First-principles data

r2SCAN meta-GGA predicts that a slab model of the (110) surface of HfVO4 (t_film ≈ 7 Å, surface ∥ parent {100}_tet, Se replacing the outermost O) (remark: doubtful) has a magnetic moment per atom of 0.3 μB/atom.
DFT (PBE) gives the (001) surface of MnP-type NiSi (space group Pnma) (5.6 Å film) an E_vac − EF of 4.3 eV. Experiment gives NiSi (Pnma) a work function of 4.7 eV.
SevenNet-l3i5 (machine-learned potential) gives Hg3Se2Te (space group Imm2) a volume of 33 Å³/atom.
DFT (PBE) gives pyrite-type PdSe2 (001) (thickness t = 9.4 Å) a mean distance to the closest neighbouring atom of 2.474 angstrom, a separation of the film's two opposite outermost atomic planes of 7.884 angstrom and a minimum distance between any two atoms of 2.401 angstrom.
r2SCAN meta-GGA gives a nitrogen dopant on an oxygen site (NO) in hexagonal LiO (1 out of 16) a theoretical widest gap in the density of states around EF of 1.024 eV and a theoretical E_LUMO − E_HOMO of 0.000 eV. When undoped LiO (P63/mmc) is measured, the optical gap is 3.0 eV (powder, 295 K, UV/Vis diffuse reflectance).
PBE+D3(BJ) predicts that Hf3ZrSe4Te4 (space group Cm) has an a of 26.44 angstrom, a lattice constant b of 3.789 angstrom, a lattice constant c of 6.576 angstrom, a density of 7.555 g/cm3, a mean distance to the closest neighbouring atom of 2.734 angstrom and a ∠(a, c) of the conventional cell of 104.2 degrees.
r²SCAN0 predicts that SnSSe (space group P3m1) has a theoretical widest gap in the density of states around EF of 2.176 eV and a theoretical E_LUMO − E_HOMO of 2.176 eV. In the lab, SnSSe (alloy, P-3m1) shows a band gap of 1.59 eV (nanostructure, diffuse reflectance).
DFT (PBEsol) predicts that ScTaO4 (space group Cmmm, #65) has an a of 6.660 angstrom, a lattice constant b of 6.852 angstrom, a lattice constant c of 3.112 angstrom, a density of 6.780 g/cm3, a mean distance to the closest neighbouring atom of 1.997 angstrom and an average distance from Ta to its 6 nearest neighbors of 1.997 angstrom.
PET-OMat-S (machine-learned potential) gives WMoSi4 (space group Cmmm) a modulus of rigidity (Hill average) of 158.9 GPa and a Hill Young's modulus EH of 380.2 GPa.
rev-vdW-DF2 gives GaAl3 (space group C2/m) a density of electronic states g(E) within roughly 0.2 eV on either side of the Fermi level of 0.410 states/eV per atom.
PW91 gives an ultrathin sheet of Ga2TeSe (space group R3m, #160) (layer count 2) (remark: doubtful) an electron affinity χ of 4.6 eV.
revPBE+D3(BJ) predicts that LiAgS (space group I4/mmm, #139) has a directionally averaged hole effective mass (harmonic mean) of 1.348 m_0.
BLYP predicts that PdSe (11-20) (space group P63/mmc, #194) (thickness t = 5.7 Å) has an E_vac − EF of 4.7 eV.
DFT (PBEsol) predicts that MgHgZnTe3 (space group Imm2) has an a of 4.470 angstrom, a lattice constant b of 4.488 angstrom and a lattice constant c of 19.07 angstrom.
DFT (PBE) gives GeSe2 (110) (space group I-42d, #122) (thickness t = 12.9 Å) a theoretical band gap of 1.4 eV. Experiment gives bulk GeSe2 (amorphous) an optical gap of 2.18 eV (298 K, Tauc gap).
PBE+D3(BJ) predicts that β-PbO (space group Pbcm) has a volume of 19 Å³/atom. As measured, it has a volume of 19.30 Å³/atom (diffraction).
vdW-DF-C09 predicts that a cadmium dopant on a gallium site (CdGa) in InGaO3 (space group R-3, #148) (1 out of 8) (remark: doubtful: it includes the strain energy of another functional's geometry) has an energy of substitution of 3.8 eV.
r2SCAN meta-GGA predicts that the (110) surface of LiAg2Cd (space group Fm-3m) (4.6 Å film) has an E_vac − EF of 3.7 eV.
PBE+D3 predicts that Ge2Si3C3Sn2 (space group P3m1, #156) (remark: doubtful: it includes the strain energy of another functional's geometry) has a formation energy per atom of 0.5 eV atom⁻¹.
DFT (PBE) predicts that BiSc3Se2Te4 (space group Pm, #6) has an average distance from Sc to its 6 nearest neighbors of 2.918 angstrom.
DFT (PBEsol) gives the (10-10) surface of hcp Hf (space group P63/mmc) (5.5 Å film) an E_vac − EF of 4.1 eV. Experimentally, Hf (P63/mmc) has a work function of 3.53 eV (Richardson plot, bulk metal, thermionic emission).
HSE03 predicts that NaCl-type LiH (110) (thickness t = 9.8 Å) has an electron affinity χ of 1.1 eV.
DFT (PBEsol) gives Li2ClBr (11-20) (space group P3m1, #156) (thickness t = 12.0 Å) (remark: doubtful) a mean distance to the closest neighbouring atom of 2.353 angstrom, a separation of the film's two opposite outermost atomic planes of 10.50 angstrom and a minimum distance between any two atoms of 2.255 angstrom.
DFT (PBEsol) gives Cu2BrI (space group P3m1, #156) a volume of 24 Å³/atom.
r²SCAN+rVV10+SOC gives the (111) surface of fluorite-type SrCl2 (space group Fm-3m) (12.0 Å film) a surface energy σ of 0.3 J/m².
DFT-LDA gives an ultrathin sheet of HfPt2Se6 (space group C2/m, #12) (layer count 1) a valence band maximum below the vacuum level of 5.4 eV.
DFT (PBE) gives a neutral B interstitial in Ti (space group Fm-3m) (27-atom cell, from the pure elements) a defect formation enthalpy ΔHf of -0.6 eV.
DFT (PBEsol) predicts that hexagonal Li3P (10-10) (space group P63/mmc, #194) (thickness t = 10.9 Å) has a valence band maximum below the vacuum level of 3.8 eV.
DFT (PBEsol) predicts that RuIrZnSn (space group P4mm, #99) has a volume of 15 Å³/atom.
revPBE gives AlBNP (space group P3m1, #156) a volume of 12 Å³/atom.
PET-OMAD-S (machine-learned potential) predicts that Sc4AlN5 (space group I4/m, #87) has a second-order elastic constant C44 of 167.4 GPa, a νH of 0.198, an isotropic aggregate VP of 9.850 km s⁻¹, a polycrystalline shear wave velocity of 6.044 km s⁻¹ and a θD from the mean sound velocity of 903.4 K.
DFT (PBEsol) gives In3PAs2 (11-20) (space group P3m1, #156) (thickness t = 8.5 Å) a theoretical lowest direct band-gap energy E_dir of 0.966 eV. In the lab, bulk In3PAs2 (alloy, F-43m) shows a band gap of 0.7 eV (0 K, transmission edge and photoluminescence).